Calculated properties

Calculations on Pt3Al4 (space group R-3m, no. 166) with DFT (r2SCAN) yield a calculated band gap of 0.00 eV. With OFR2, we obtain for Cr2O (space group Pbcn, no. 60) a calculated band gap of 0.00 eV. Calculations on Ga3Se2 (space group R-3m, no. 166) with hybrid DFT (HSE06) yield a calculated band gap of 0.00 eV. Calculations on RuO4 (space group C2/c, no. 15) (biaxially strained by +2% in the (001) plane, cell otherwise fixed) with rev-vdW-DF2 yield a calculated band gap of 2.38 eV. Calculations on Bi2AsSe2 (space group C2/m, no. 12) (under 6 GPa pressure) with DFT (LDA) yield a calculated band gap of 0.00 eV. With PBEsol+DMFT, we obtain for B2 CoGa (under 15 GPa pressure) a calculated band gap of 0.00 eV. Calculations on HfVF6 (space group I4/mmm, no. 139) with r2SCANh yield a calculated band gap of 3.52 eV. Calculations on Bi3Se4 (space group R-3m, no. 166) (under 1 GPa pressure) with rev-vdW-DF2 yield a calculated band gap of 0.00 eV. Calculations on NiPt2AgAl4 (space group Pmmm) with PBEsol+DMFT yield a calculated band gap of 0.00 eV. Experiment gives Ga (Cmce) a band gap of 0 eV (a metal, no gap). Calculations on Ga (space group Pa-3, no. 205) with HSE03 yield a calculated band gap of 0.00 eV. Calculations on TaNi6Cd (space group P4/mmm, no. 123) ((001)-plane biaxial strain: -1%) with LAK yield a calculated band gap of 0.00 eV. With LDA (VWN), we obtain for TaRuCoGa (space group F-43m, no. 216) ((111)-plane biaxial strain: +2%) a calculated band gap of 0.00 eV. Calculations on CoPd2PtTe6 (space group R-3, no. 148) (under 1 GPa pressure) with hybrid DFT (HSE06) yield a calculated band gap of 0.00 eV. With hybrid DFT (HSE06), we obtain for Ag2GeS2Te (space group Imm2) (+1.5% shear strain between [001] and [100]) a calculated band gap of 1.05 eV. With DFT (r2SCAN), we obtain for Sr2ZrTaO6 (space group Fm-3m, no. 225) (-1% uniaxial deformation along [110]) a calculated band gap of 0.00 eV. With OFR2, we obtain for Ni3In2Bi (space group P6/mmm, no. 191) (P6/mmm ordering, 67% unlike pairs) a calculated band gap of 0.00 eV.